crystal, symmetry, system, theory, remark, result, measured
ordered Sn₀.₅Ge₀.₅S, "Cmc2₁, No. 36", -, HSE06, -, calculated lowest direct bandgap 1.541 eV, -
Zr₁₀AlGaSi₆, "P3̄1m, No. 162", -, PBEsol, -, density of states within about 0.4 eV of the Fermi energy 0.583 states/eV per atom, -
SrSe, Fm-3m, +3.6% shear strain between [001] and [110], LDA, -, static relative permittivity 11, unstrained SrSe (Fm-3m): static permittivity 8.5
indium, "Pm3̄m, No. 221", -, PET-OMat-S (machine-learned potential), -, cell volume per atom 30 Å3/atom, In (I4/mmm): volume 26.14 Å³/atom (diffraction)
KBiHf2O6, Pmm2, "+3% uniaxial strain along [010], other dimensions held", r2SCAN, -, mean nearest-neighbour (NN) spacing 2.157 Å; d_min(Hf–first shell) 1.994 Å; maximum first-shell Hf–neighbour separation r_max 2.246 Å, -
Mo₂PS₂, "R3̄m, No. 166", at a pressure of 4.5 GPa, PBE+D3(BJ), -, length of lattice vector a 3.090 Å; cell length c 27.14 Å; mass density 6.371 g/cm³; mean nearest-neighbour (NN) spacing 2.384 Å; d_min(S–first shell) 2.344 Å; maximum first-shell S–neighbour separation r_max 2.344 Å, -
WAg, "Cmme, No. 67", -, PBE, -, formation energy from the elements 0.3 eV atom⁻¹, -
ordered GaAs₀.₅Sb₀.₅, "Pmm2, No. 25", -, PBE, -, maximum first-shell Sb–neighbour separation r_max 2.690 Å, -
ZnInPS, "R3m, No. 160", -, r2SCAN, -, calculated VBM–CBM gap 1.2 eV, -
TlGaPAs, "Pmm2, No. 25", -, PBEsol+D3, -, cell volume per atom 24 Å3/atom, -
BiSbSeTe₂, -, "sheet, +3% in-plane uniaxial strain perpendicular to the shortest lattice vector", GLLB-SC, -, directional harmonic mean hole mass ⟨1/mh*⟩⁻¹ 0.472 m₀, -
PbZrO3, Pm-3m, at 5 GPa, PBE, without LO-TO splitting, highest Γ-point phonon frequency 564 1/cm, -
CdZn₂Te₃, "Cm, No. 8", "Cm-type order, 44% pairs of dissimilar atoms", PBEsol, -, calculated VBM–CBM gap 0.7 eV, -
scandium mononitride, "Fm3̄m, No. 225", with the lattice vectors of TiN, revPBE, -, density of states within about 0.2 eV of the Fermi energy 0.038 states/eV per atom; modulus of rigidity (Hill average) 227.2 GPa; modulus of elasticity (Hill average) 568.6 GPa; stiffness matrix element C11 800.4 GPa; stiffness matrix element C12 171.9 GPa; stiffness matrix element C44 182.4 GPa, -
ordered As₂Se₁.₅S₁.₅, -, "sheet, uniaxial Δa/a0 = +2%, with a the shortest lattice vector", r2SCAN, doubtful, CBM depth below vacuum 3.6 eV, -
AlCoPtNi, "Pmmm, No. 47", uniaxial strain ε = -2% along [001], PBE, -, calculated VBM–CBM gap 0.0 eV, -
HfCo₂Si, "P4/mmm, No. 123", uniaxial strain ε = +0.5% along [110], PBEsol, -, cell volume per atom 12 Å3/atom, -
zirconium(IV) sulfide, -, "sheet, biaxial strain ε∥ = -1.5%", GFN1-xTB (tight binding), -, strain energy Es 5.449 meV/atom; average in-plane stress (tensile positive) -1.582 N/m, -
PbCdTe₂, "Cm, No. 8", -, PET-OMAD-S (machine-learned potential), doubtful: it includes the strain energy of another functional's geometry, formation energy from the elements -0.2 eV atom⁻¹, -
CdZnSi2O6, R3, +1.5% biaxial strain in the (0001) plane, PBEsol, -, strain energy Es 6.104 meV/atom; average in-plane stress (tensile positive) 6.859 GPa, -
cubic silicon nitride, -, -, PBEsol, -, static relative permittivity 12, Si3N4 (phase not stated): static permittivity 7 (298 K)
orthorhombic MgSiN2, Pna21, +2% biaxial strain in the (010) plane, HSE06+D4, -, calculated VBM–CBM gap 5.3 eV, "unstrained MgSiN2 (wurtzite-type superstructure, orthorhombic, Pna21): band gap 5.6 eV (powder, X-ray absorption and emission spectroscopy)"
Be₂Si, "Fm3̄m, No. 225", biaxially strained by -0.5% in the (001) plane, PBEsol, -, density of states within about 0.2 eV of the Fermi energy 0.139 states/eV per atom; strain energy Es 0.275 meV/atom; average in-plane stress (tensile positive) -0.616 GPa, -
ScAl3O6, Cm, -, r2SCAN, -, cell volume per atom 10 Å3/atom, -